First-principles data

* Cr2ZrWO8 (P2): DFT (r2SCAN) maximum magnetic moment on an individual atom 2.36 Bohr magnetons, net magnetization 0.00 T, FM stabilisation energy against the most favourable competing order -3 meV per magnetic atom
* hexagonal La<sub>2</sub>Ru<sub>2</sub>Br (#187): r2SCAN+rVV10 (remark: the magnetic order is undecided) maximum magnetic moment on an individual atom 0.65 Bohr magnetons, net magnetization 0.11 T, magnitude of the spin polarisation P at the Fermi energy 4 %, FM stabilisation energy against the most favourable competing order 1 meV per magnetic atom
* tetragonal LiRuO<sub>2</sub>F<sub>2</sub> (#109): DFT (r2SCAN) maximum magnetic moment on an individual atom 1.11 Bohr magnetons, net magnetization 0.00 T, FM stabilisation energy against the most favourable competing order -104 meV per magnetic atom
* triclinic LiOsMoO<sub>6</sub> (#1): DFT (r2SCAN) maximum magnetic moment on an individual atom 0.89 Bohr magnetons, net magnetization 0.00 T, FM stabilisation energy against the most favourable competing order -105 meV per magnetic atom
* FeO (P42/mmc): hybrid DFT (HSE06) maximum magnetic moment on an individual atom 3.41 Bohr magnetons, net magnetization 0.00 T, FM stabilisation energy against the most favourable competing order -80 meV per magnetic atom [observed: FeO (Fm-3m): ordered moment 4.03 μB (for Fe, for the composition Fe₀.₉₉O, at 8 K, by neutron diffraction, on a powder)]
* rhombohedral VReBr<sub>6</sub> (#146): r2SCAN+U maximum magnetic moment on an individual atom 2.52 Bohr magnetons, net magnetization 0.00 T, FM stabilisation energy against the most favourable competing order -19 meV per magnetic atom
* MgMnO2 (C2/c): PBE+U maximum magnetic moment on an individual atom 4.21 Bohr magnetons, net magnetization 0.00 T, FM stabilisation energy against the most favourable competing order -54 meV per magnetic atom
* rhombohedral KBiFeSbO<sub>6</sub> (#146): DFT (r2SCAN) maximum magnetic moment on an individual atom 3.90 Bohr magnetons, net magnetization 0.00 T, FM stabilisation energy against the most favourable competing order -49.7 meV per magnetic atom